Calculated properties

NbPd₂ (Immm, no. 71) was studied in MGGAC, where its density of states within about 0.2 eV of the Fermi energy equals 0.593 states/eV per atom and its avg. Fermi velocity v_F equals 5.660 10⁵ m/s. TaMoCo₂ (P2₁/m, no. 11) was studied in r²SCAN, where its density of states within about 0.2 eV of the Fermi energy equals 0.887 states/eV per atom. Within DFT-LDA, LiGe₂As₃ (Imm2, no. 44) is found to have a density of states within about 0.2 eV of the Fermi energy of 0.098 states/eV per atom. MnCoSi (I4mm) was studied in AM05, where its density of states within about 0.2 eV of the Fermi energy equals 0.671 states/eV per atom, its avg. Fermi velocity v_F equals 2.642 10⁵ m/s, its spin polarization P close to the Fermi level equals 67.15 % and its maximum site-projected spin moment equals 1.724 Bohr magnetons. As measured, MnCoSi (Pnma) has an ordered moment of 2.6 μB (for Mn, 4.2 K, neutron diffraction). RhAl₂Cu₂ (P4/m, no. 83) (-1.5% biaxial (001) strain at constant perpendicular cell length) was studied in mBEEF (remark: doubtful: it relaxed to a cell whose proportions differ from the given one's by over 8%), where its density of states within about 0.2 eV of the Fermi energy equals 0.326 states/eV per atom, its strain energy per atom equals 11.24 meV/atom and its direction-averaged in-plane stress σ_ip (positive for tension) equals -6.353 GPa. Within HSE, Fe3Al (Fm-3m) (-3.6% uniaxial strain along [111], other dimensions held) (remark: doubtful: the cells may be in different spin or electronic states, so their differences needn't come from the stated change) is found to have a density of states within about 0.2 eV of the Fermi energy of 0.397 states/eV per atom, a spin polarization P close to the Fermi level of -39.42 %, a maximum site-projected spin moment of 2.938 Bohr magnetons, a strain energy per atom of 3.932 meV/atom and an axial stress under uniaxial loading (tensile positive) of -6.122 GPa. Experiment gives unstrained Fe3Al (D03, Fm-3m) an ordered moment of 2.14 μB (for Fe, the other Fe site, not Fe1). Within HSE, Hf₂TaB₆ (P6/mmm, no. 191) is found to have a density of states within about 0.2 eV of the Fermi energy of 0.151 states/eV per atom. Within MN15-L, Ca₃RhO₆ (Fm3̄m, no. 225) is found to have a density of states within about 0.2 eV of the Fermi energy of 0.728 states/eV per atom. Within sX-LDA, Ba4Pt2AuZn (P-6m2) is found to have a density of states within about 0.2 eV of the Fermi energy of 0.657 states/eV per atom. PbHgSi₂P₄ (I4̄, no. 82) was studied in GGA-PBEsol, where its density of states within about 0.2 eV of the Fermi energy equals 0.192 states/eV per atom. Within GGA-PBEsol, hexagonal Pd₂Si is found to have a density of states within about 0.2 eV of the Fermi energy of 0.201 states/eV per atom. Within GGA-PBEsol, CrMnAs2 (Pmn21) (+1% biaxial strain in the (100) plane) is found to have a density of states within about 0.2 eV of the Fermi energy of 0.479 states/eV per atom, a spin polarization P close to the Fermi level of -33.38 %, a maximum site-projected spin moment of 2.121 Bohr magnetons, a strain energy per atom of 2.305 meV/atom and a direction-averaged in-plane stress σ_ip (positive for tension) of 2.764 GPa. Co₄InNi (P6̄m2, no. 187) was studied in HSEsol, where its density of states within about 0.2 eV of the Fermi energy equals 0.246 states/eV per atom, its spin polarization P close to the Fermi level equals -15.37 % and its maximum site-projected spin moment equals 2.238 Bohr magnetons. Within SG4, Ti₃Ga₄ (Immm, no. 71) is found to have a density of states within about 0.2 eV of the Fermi energy of 0.514 states/eV per atom. Cu₂Se₃ (Cmcm, no. 63) (ε_biax = +1.6% in the (010) plane) was studied in DFT-LDA, where its density of states within about 0.2 eV of the Fermi energy equals 0.499 states/eV per atom. SrPdAs (P6̄m2, no. 187) was studied in LDA (VWN) (remark: doubtful: the average over energy may be far from the value at the Fermi level itself, and can even change the other way), where its density of states within about 0.2 eV of the Fermi energy equals 0.514 states/eV per atom. Within GGA-PBEsol, Al₄NBi₃ (Amm2, no. 38) (at 4 gigapascals) is found to have a density of states within about 0.2 eV of the Fermi energy of 0.405 states/eV per atom. Within HSE, BaCrSe₃ (Pm3̄m, no. 221) (in the BaMoSe₃ lattice) is found to have a density of states within about 0.2 eV of the Fermi energy of 0.346 states/eV per atom, a spin polarization P close to the Fermi level of 15.16 % and a maximum site-projected spin moment of 2.988 Bohr magnetons. Within WC, RuPtGe₂Si₂ (R3̄m, no. 166) is found to have a density of states within about 0.2 eV of the Fermi energy of 0.439 states/eV per atom. PtCuAl (Imma, no. 74) (at 5 gigapascals) was studied in GGA-PBEsol, where its density of states within about 0.2 eV of the Fermi energy equals 0.369 states/eV per atom. Within GGA-PBEsol, Y₅Ga₄ (C2/m, no. 12) is found to have a density of states within about 0.2 eV of the Fermi energy of 0.740 states/eV per atom. Ti₃Mo₃C₄ (P3m1, no. 156) was studied in HSE, where its density of states within about 0.2 eV of the Fermi energy equals 0.484 states/eV per atom. Within vdW-DF2, Ag₈Pb (I4/mmm, no. 139) (remark: doubtful) is found to have a density of states within about 0.2 eV of the Fermi energy of 0.267 states/eV per atom. Sn₂ZrS₃Te₃ (P3m1, no. 156) (under uniaxial strain of +0.8% in the [112̄0] direction) was studied in DFT-LDA, where its density of states within about 0.2 eV of the Fermi energy equals 0.260 states/eV per atom.